- Fe₇Rh₂Pd₃ (No. 115): DFT (r2SCAN) energy of formation -0.10 eV per atom
- LiReO₄ (No. 82): optB86b-vdW energy of formation -1.93 eV per atom [measured: LiReO4 (phase not stated): formation enthalpy -1.831 eV/atom (298 K)]
- Gd₂Be₂O₅ (No. 15): DFT (r2SCAN) largest atomic moment 6.85 μB, magnetisation 0.00 T, lead of parallel spins over the best other order -3 meV per magnetic atom
- Rb₂LiAlF₆ (No. 225): DFT (r2SCAN) density 4.02 g/cm³, energy above competing phases 20 meV/atom, cohesive energy 4.63 eV/atom
- Mg₃Ni₂Al₂O₈ (No. 12): DFT (PBEsol) volume 9.2 Å³ per atom
- GdPt₂B (No. 180): DFT (r2SCAN) largest atomic moment 7.06 μB, magnetisation 1.26 T, size of the spin polarisation at Fermi level 22 %, lead of parallel spins over the best other order 11 meV per magnetic atom
- cubic Laves phase TmAl₂: DFT (r2SCAN) (remark: 4f levels left out) computed band gap 0.00 eV
- TlRe3Se5 (P-1): r2SCAN+rVV10 computed band gap 0.51 eV
- W6FeP2 (P-4m2), no spin: DFT (r2SCAN) shear modulus 139 GPa, Young's modulus 359 GPa
- Cs₂O (No. 62): r2SCAN+rVV10 volume 30.4 Å³ per atom [measured: Cs2O (R-3m): volume 33.10 Å³/atom (diffraction)]
- Cr2B (Fddd): DFT (PBE) shear modulus 184 GPa, Young's modulus 457 GPa
- Ta₃Co₇B₂ (No. 166): DFT (PBE) net moment 0.00 μB per atom